Bi₂FeInO₆ (R3) / PBE / ΔH_f -1.27 eV/atom
Hg2TeS (R-3m) / PBEsol / ΔH_f -0.03 eV/atom
LuTaS₂ (R3̄m) / PBE (remark: doubtful) / ΔH_f -0.98 eV/atom
LiCuO₂ (C2/m) / MACE-MPA-0 (machine-learned potential) / ΔH_f -1.23 eV/atom
Sc₂O₃ (R3̄) / MACE-MPA-0 (machine-learned potential) / ΔH_f -3.61 eV/atom [observed: Sc2O3 (Ia-3): formation enthalpy = -1905 kJ/mol]
Mn2Ni4TlGa (R-3m) / PBEsol / ΔH_f -0.06 eV/atom
cubic SrSi₂ / PET-MAD-S 1.6 (machine-learned potential) / ΔH_f -0.42 eV/atom [observed: SrSi2 (I41/amd): formation enthalpy = -120.9 kJ/mol (298 K, Knudsen effusion mass spectrometry and weight loss)]
Al3SbAs2O12 (C2) / PBE / ΔH_f -1.95 eV/atom
TiTaO₄ (Cmmm) / PBEsol / ΔH_f -2.96 eV/atom
GeS (P6₃mc) / LDA / ΔH_f -0.18 eV/atom [observed: GeS (orthorhombic, Pnma): formation enthalpy = -69 kJ/mol]
TiRu₂Ir (P4/mmm) / optB86b-vdW (remark: doubtful: it includes the strain energy of another functional's geometry) / ΔH_f -0.13 eV/atom
NaAg₂PS₄ (P4̄2₁m) / r2SCAN (remark: doubtful: it includes the strain energy of another functional's geometry) / ΔH_f -0.47 eV/atom
ZrSiO₄ (P2₁) / PBE / ΔH_f -3.03 eV/atom [observed: ZrSiO4 (phase not stated): formation enthalpy = -2033.4 kJ/mol (298 K)]
3R-MoSSe / r²SCAN+rVV10 / ΔH_f -0.90 eV/atom
Sr₂TiRuO₆ (P4/mbm) / PBEsol (remark: doubtful: it includes the strain energy of another functional's geometry) / ΔH_f -2.57 eV/atom
MgNiCr₄O₈ (F4̄3m) / SCAN (remark: doubtful: it includes the strain energy of another functional's geometry) / ΔH_f -2.43 eV/atom
CdBe₂Ge₂ (P4/nmm) / PET-MAD-S 1.6 (machine-learned potential) / ΔH_f 0.31 eV/atom
Ge₃N₄ (I4̄3d) / PBE+D2 (remark: doubtful: it includes the strain energy of another functional's geometry) / ΔH_f -0.11 eV/atom [observed: Ge3N4 (phase not stated): formation enthalpy = -15.1 kcal/mol (298 K)]
Cd2Sn2AsP3 (Pc) / PET-OMAD-S (machine-learned potential) / ΔH_f -0.06 eV/atom
orthorhombic SiSe₂ (Ibam) / PET-OMat-S (machine-learned potential) (remark: doubtful: it includes the strain energy of another functional's geometry) / ΔH_f -0.42 eV/atom [observed: formation enthalpy = -180 kJ/mol, or -0.61 eV/atom (298 K, thermochemical tables)]
AlB₂N₂P (Cm) / PBE+D3(BJ) / ΔH_f -0.51 eV/atom
SnGe2Te3 (P-3m1) / PBEsol / ΔH_f -0.15 eV/atom
Sr₂TiSnO₆ (I4/m) / PBEsol / ΔH_f -2.81 eV/atom
Sr₅Sb₃O₁₂ (P1̄) / PBE / ΔH_f -2.23 eV/atom
Au2Ga2SeTe3 (Fmm2) / PBE (remark: doubtful: it includes the strain energy of another functional's geometry) / ΔH_f 0.05 eV/atom
ZrO₂ (C2/m) / SCAN (remark: doubtful: it includes the strain energy of another functional's geometry) / ΔH_f -3.75 eV/atom [observed: ZrO2 (monoclinic, P21/c): formation enthalpy = -1080 kJ/mol (298 K)]
GeSiCSn (R3m) / rev-vdW-DF2 / ΔH_f 0.42 eV/atom
Sn2Ge2SSe7 (Cm) / PET-MAD-S 1.6+D3(BJ) (machine-learned potential) / ΔH_f -0.30 eV/atom
Rb3NbO8 (I-42m) / r2SCAN / ΔH_f -1.53 eV/atom
LaAgOS (P4/nmm) / PBE / ΔH_f -1.98 eV/atom
ZnSiN2 (R3m) / PBEsol (remark: doubtful: it includes the strain energy of another functional's geometry) / ΔH_f -0.61 eV/atom
Al₂NP (P4̄m2) / MACE-MPA-0 (machine-learned potential) / ΔH_f -0.84 eV/atom